DFT results

Q: What does r2SCAN+rVV10 give for CdBiAgO₄ [P2/m]?
A: The average volume per atom is 17.3 Å³/atom.

Task: estimate the r2SCAN result for CrTiB₄ [Pbam].
Answer: average volume per atom 8.4 Å³/atom

Task: estimate the r2SCAN result for Be₂Mn₂Th [I4/mmm].
Answer: average volume per atom 16.4 Å³/atom

Q: What does r2SCAN give for Ca4Cu5O10 [C2/m]?
A: The average volume per atom is 12.3 Å³/atom.

Q: What does r2SCAN+U give for V₂BeF₆ [P2₁]?
A: The average volume per atom is 11.7 Å³/atom.

Q: What does PBE give for MoSi2-type Al₂Fe [I4/mmm]?
A: The average volume per atom is 12.8 Å³/atom.

Q: What does r2SCAN give for CuKF₄ [Cmcm]?
A: The average volume per atom is 14.4 Å³/atom.

Q: What does r2SCAN give for hexagonal dipotassium hexafluoromanganate?
A: The average volume per atom is 14.3 Å³/atom.

In the lab, KMnO4 (Pnma) shows a volume of 16.20 Å³/atom (diffraction).
Q: What does PBE give for KMnO4 [I41/a] (no spin)?
A: The average volume per atom is 17.2 Å³/atom.

Q: What does r2SCAN give for MoLi₅As₃ [P1̄]?
A: The average volume per atom is 18.1 Å³/atom.

Task: estimate the r2SCAN result for IrCoFe₂ [Fm3̄m].
Answer: average volume per atom 12.7 Å³/atom

Q: What does r2SCAN give for Ir₄NiHf₅ [Cmcm]?
A: The average volume per atom is 17.6 Å³/atom.

Q: What does rev-vdW-DF2 give for Rb₂SeBr₆ [Fm3̄m]?
A: The average volume per atom is 32.1 Å³/atom.

Task: estimate the r2SCAN+U result for CoK₂Cl₂F₄ [C2/m].
Answer: average volume per atom 18.5 Å³/atom

Measurements on VO (Fm-3m) find a volume of 8.57 Å³/atom (diffraction).
Task: estimate the r2SCAN result for vanadium(II) oxide [C2/m].
Answer: average volume per atom 9.8 Å³/atom

Q: What does r2SCAN give for RuZr₅Sb₂ [I4/mcm]?
A: The average volume per atom is 21.7 Å³/atom.

Task: estimate the r2SCAN result for NbBe2C2 [P-3m1].
Answer: average volume per atom 8.6 Å³/atom

Q: What does HSE06 give for Pd₃Ba₂O₄Cl₂ [I4/mmm]?
A: The average volume per atom is 21.0 Å³/atom.

In experiments on MnFe2O4 (Fd-3m), the volume is 10.96 Å³/atom (diffraction).
Task: estimate the r2SCAN+rVV10 result for spinel manganous ferrite [Fd3̄m].
Answer: average volume per atom 10.7 Å³/atom

Q: What does r2SCAN give for VNi6Al [P4/mmm]?
A: The average volume per atom is 10.9 Å³/atom.

Q: What does r2SCAN give for VCl₂F [Fddd]?
A: The average volume per atom is 21.9 Å³/atom.

Task: estimate the r2SCAN+rVV10 result for Tl₂HSBr [P2₁/m].
Answer: average volume per atom 25.9 Å³/atom

Q: What does r2SCAN give for La₃GeN [P4/mmm]?
A: The average volume per atom is 24.7 Å³/atom.

Task: estimate the r2SCAN+U result for Mo₃FeO₆ [Pc].
Answer: average volume per atom 11.8 Å³/atom

In experiments on CrLa2O6 (C2/c), the volume is 14.26 Å³/atom (diffraction).
Q: What does r2SCAN give for CrLa₂O₆ [Ccce]?
A: The average volume per atom is 14.6 Å³/atom.

Q: What does r2SCAN give for Na2BeSi5O12 [C2]?
A: The average volume per atom is 9.8 Å³/atom.

Q: What does r2SCAN give for Ca4Y2Mg3Al9 [R-3m] (no spin)?
A: The average volume per atom is 22.1 Å³/atom.

Task: estimate the r2SCAN result for Fe3B [P6322].
Answer: average volume per atom 10.9 Å³/atom

Task: estimate the r2SCAN+U result for NbULiO₆ [P2₁/c].
Answer: average volume per atom 13.6 Å³/atom

Q: What does PBE0 give for double perovskite cesium sodium yttrium fluoride?
A: The average volume per atom is 18.9 Å³/atom.

Measurements on MoTe2 (P63/mmc) find a volume of 24.96 Å³/atom (diffraction).
Task: estimate the r2SCAN+D4 result for beta-molybdenum(IV) telluride.
Answer: average volume per atom 26.3 Å³/atom

Task: estimate the r2SCAN result for Sr2Ag9Zn8 [R-3m].
Answer: average volume per atom 18.5 Å³/atom